DFT results

compound, symmetry, method, lattice constant a [Å], lattice constant c [Å], expt.
Ba3MnN3, P63/m, r²SCAN, 8.144, 5.504, a = 8.05 Å